Computed values

Calculations on Si7C4Ge3 (Cm) with PBE yield a length of lattice vector a of 25.16 Å, a b lattice parameter of 3.357 Å, a lattice constant c of 4.876 Å, a density ρ of 3.800 g/cm³, a mean NN distance of 2.019 Å and an angle β between the conventional lattice vectors a and c of 101.0 deg.

Calculations on BaPbH6 (R-3m) with PBEsol yield a volume of 13 A^3/atom.

With PBEsol, we obtain for CaMg4Yb (P-6m2) a volume of 27 A^3/atom.

Calculations on Cd3Ag5 (Pm) with PBE yield a volume of 19 A^3/atom.

With PBE, we obtain for CdAs (F-43m) a ΔE_f of 0.2 eV/atom.

Calculations on WMoPtSi3 (Amm2) with MACE-MPA-0 (machine-learned potential) yield a bulk elastic modulus of 234 GPa.

With PBEsol, we obtain for Ga5PSb4 (P4/mmm) (external pressure of 6 GPa) (remark: doubtful) a density of electronic states g(E) within roughly 0.2 eV on either side of the Fermi level of 0.431 states/eV per atom.

With PBE, we obtain for NiCuAl (P3m1) (biaxially strained by +3.6% in the (10-10) plane, cell otherwise fixed) (remark: doubtful: it includes the strain energy of another functional's geometry) a ΔE vs. the undeformed cell of 0.354 meV atom⁻¹.

Calculations on FeTaO4 (F222) with PBEsol yield a volume of 12 A^3/atom.

With r2SCAN, we obtain for cinnabar-phase HgSe (remark: doubtful: it includes the strain energy of another functional's geometry) a ΔE_f of -0.1 eV/atom. In experiments on HgSe (α, F-43m), the formation enthalpy is -58 kJ/mol (298 K, average of high-temperature measurements, third law vapour pressure).

Calculations on Li2PdSe2 (Immm) with PBE yield a calculated minimum direct band gap of 0.904 eV.

Calculations on MnTe (P63/mmc) (external pressure of 6 GPa) with r2SCAN yield a Fermi-surface average of v_F of 3.909 10⁵ m/s and a largest local spin magnetic moment μ_spin of 3.747 μ_B. When MnTe (P63/mmc) is measured, the ordered moment is 4.62 μB (for Mn, at 2 K, by neutron diffraction, on a single crystal).

With LDA, we obtain for alpha-KHF2 (I4/mcm) (-0.75% axial strain in the [110] direction) a volume of 12 A^3/atom. Experimentally, unstrained KHF2 (I4/mcm) has a volume of 13.68 Å³/atom (diffraction).

With r2SCAN, we obtain for Ta3NbN4 (Cm) a length of lattice vector a of 5.914 Å, a b lattice parameter of 11.25 Å, a lattice constant c of 2.957 Å, a density ρ of 13.48 g/cm³ and a mean NN distance of 2.205 Å.

Calculations on InGa3Al2N6 (P-4m2) with MACE-MPA-0 (machine-learned potential) yield a bulk elastic modulus of 161 GPa.

Calculations on Pb6Cd2S3Se5 (Pm) with PET-OMAD-S (machine-learned potential) yield a lowest zone-centre optic mode frequency (negative when imaginary) of 25.94 cm⁻¹.

With rVV10, we obtain for PbCdTe2 (P4/mmm) a volume of 33 A^3/atom.

With rev-vdW-DF2, we obtain for AlZrGeN (P-6m2) (at 1.5 GPa) a volume of 18 A^3/atom.

With RPBE, we obtain for GeSi2N4 (Pm) (biaxially strained by -1% in the (100) plane) a m_h* (harmonic average over directions) of 1.230 m₀.

Calculations on GeMoN2F4 (Amm2) with AM05 yield a calculated minimum direct band gap of 2.690 eV.

Calculations on anatase TiO2 (I41/amd) with B3LYP yield a calculated minimum direct band gap of 4.256 eV. In experiments on it, the smallest direct gap is 3.98 eV (anatase, experiment quoted from earlier work).

Calculations on KAgV2O6 (C2/c) with r2SCAN yield a net magnetization of 0.0 μB/atom.

Calculations on B11 TiCu (-1% axial strain in the [001] direction) with LDA (VWN) yield a density of electronic states g(E) within roughly 0.2 eV on either side of the Fermi level of 0.617 states/eV per atom and a Fermi-surface average of v_F of 3.651 10⁵ m/s.

Calculations on ZrHg3 (Pm-3m) with vdW-DF-C09 yield a density of electronic states g(E) within roughly 0.2 eV on either side of the Fermi level of 0.766 states/eV per atom and a Fermi-surface average of v_F of 3.919 10⁵ m/s.

With PBE, we obtain for GeO2 (P63/mmc) a volume of 22 A^3/atom. Experiment gives GeO2 (P42/mnm) a volume of 9.26 Å³/atom (diffraction).

With PBE, we obtain for Rb2FBr (P4/mbm) (external pressure of 8 GPa) a relative volume change of -25.72 %.

With PBE0@PBE, we obtain for Rb2GeSe3 (C2/m) (biaxially strained by +1.5% in the (001) plane) a calculated electronic band gap of 3.2 eV.

With optB88-vdW, we obtain for PCl5 (P21/c) a calculated minimum direct band gap of 2.026 eV.

With PET-OMat-S (machine-learned potential), we obtain for MgZnSe2 (Imma) a ΔE_f of -0.8 eV/atom.

With SevenNet-0 (machine-learned potential), we obtain for hexagonal La2O3 (biaxially strained by +0.5% in the (0001) plane) a volume of 17 A^3/atom. Experimentally, unstrained La2O3 (Ia-3) has a volume of 18.62 Å³/atom (diffraction).

With GW (G0W0@PBEsol), we obtain for In2SeS (P3m1) (external pressure of 6 GPa) a calculated electronic band gap of 1.3 eV.

Calculations on Ba3TaTi2O9 (P4/mmm) (under +3.38% shear between [100] and [001]) with SevenNet-l3i5 (machine-learned potential) yield a ΔE vs. the undeformed cell of 4.355 meV atom⁻¹ and a shear stress of 3.039 GPa.